Computed values

Formula  Symmetry  System  Theory  Remark  Result  observed
AgSc2CSn  P4/mmm  -  WC  -  energy of formation -0.40 eV/atom  -
SrPd<sub>2</sub>CdAl  I-4m2  -  r2SCAN  -  density of states within about 0.2 eV of the Fermi level 0.424 states/eV per atom; shear modulus (Hill average) 20.29 GPa; Young's modulus (Hill average) 55.85 GPa; elastic constant C11 96.54 GPa; elastic constant C12 51.37 GPa; elastic constant C13 70.47 GPa  -
C<sub>16</sub>H<sub>8</sub>Br<sub>2</sub>N<sub>2</sub>O<sub>2</sub>  P2<sub>1</sub>/c  -  HISS  -  computed band gap 1.89 eV  C16H8Br2N2O2 (P21/c): optical gap = 1.71 eV (film, 20 nm, UV-vis absorption)
SnCd<sub>3</sub>STe<sub>3</sub>  P3m1  -1.6% biaxial strain in the (11-20) plane  Hartree-Fock  -  computed smallest direct gap 6.661 eV  -
InAl<sub>5</sub>Sb<sub>6</sub>  Pm  +1% biaxial strain in the (001) plane  PBEsol  -  lattice constant a 7.698 Å; lattice constant b 4.450 Å; lattice constant c 10.71 Å; density 4.437 g/cm³; mean distance to the nearest neighbour 2.683 Å; shortest distance from Sb to its first shell of neighbours 2.661 Å  -
CsKNaYCl<sub>6</sub>  F-43m  -  PBEsol  -  volume 29.7 Å³/atom  -
Mg<sub>4</sub>Ta<sub>2</sub>Pd<sub>3</sub>Pt<sub>3</sub>  P4/mmm  -  optPBE-vdW  -  volume 16.2 Å³/atom  -
SnSi<sub>5</sub>  Fmm2  -  r2SCAN  -  volume 23.5 Å³/atom  -
silicon tetrahydride (SiH<sub>4</sub>)  C2/c  at 2 GPa  rev-vdW-DF2  -  volume 10.0 Å³/atom  -
coronene (C<sub>24</sub>H<sub>12</sub>)  -  at 2 GPa  r2SCAN+rVV10  -  computed band gap 2.29 eV  C24H12 (P21/c): optical gap = 2.8 eV (film, 100 nm, electron energy-loss spectroscopy)
C<sub>4</sub>H<sub>12</sub>Cl<sub>2</sub>CoN<sub>20</sub>  P4nc  at 16 GPa  HSE06  without LO-TO splitting  top optical phonon 3659 cm-1  -
Ga<sub>2</sub>AlAs<sub>2</sub>P  Imm2  -  r2SCAN  -  longitudinal speed of sound in a polycrystal 5.762 km/s; transverse speed of sound in a polycrystal 3.373 km/s; elastic Debye temperature 397.7 K  -
Pt<sub>6</sub>Al<sub>8</sub>Si  R-3  -  SCAN+rVV10  doubtful: it includes the strain energy of another functional's geometry  energy of formation -1.19 eV/atom  -
Nb<sub>3</sub>VAs<sub>4</sub>Te<sub>4</sub>  C2  at 2 GPa  r2SCAN  -  lattice constant a 6.496 Å; lattice constant b 12.77 Å; lattice constant c 6.498 Å; density 7.595 g/cm³; mean distance to the nearest neighbour 2.704 Å; shortest distance from V to its first shell of neighbours 2.756 Å  -
CsBe<sub>4</sub>Sb<sub>3</sub>  P4/mmm  -  WC  -  volume 22.6 Å³/atom  -
MnFePtCo  Imm2  -  PBEsol+DMFT  -  largest lasting moment of a d shell in the paramagnet 2.640 μB; largest instantaneous moment of a d shell 3.110 μB  -
Fe<sub>3</sub>Zn  Fm-3m  -  r2SCAN  -  net moment 1.98 μB/atom  -
V<sub>2</sub>CrGaO<sub>6</sub>  R3  -  PBEsol  -  density of states within about 0.2 eV of the Fermi level 0.518 states/eV per atom; spin polarisation near the Fermi level 100 %; largest spin moment on one atom 2.353 μB  -
BaPbMnZn<sub>2</sub>As<sub>2</sub>O<sub>2</sub>  I4mm  -  HSE06  doubtful: the k-mesh, or the interpolation on it, may be too coarse  largest spin moment on one atom 4.500 μB  -
BiTe<sub>2</sub>Cl<sub>4</sub>  P-1  -  rev-vdW-DF2  -  energy of formation -0.76 eV/atom  -
Cd<sub>3</sub>Zn<sub>2</sub>STe<sub>4</sub>  R3m  -  PET-OMAD-S (machine-learned potential)  -  bulk modulus 45 GPa  -
Rh<sub>3</sub>Pt<sub>4</sub>  Immm  at 4 GPa  PBEsol  -  density of states within about 0.2 eV of the Fermi level 1.710 states/eV per atom  -
Pd<sub>6</sub>Ni<sub>2</sub>AgSn<sub>3</sub>  C2/m  -  MACE-MPA-0 (machine-learned potential)  -  energy of formation -0.34 eV/atom  -
Cs2NaNF6  Fm-3m  -  r2SCAN+D3(BJ)  doubtful  hole mass (harmonic mean over directions) 7.147 m_e  -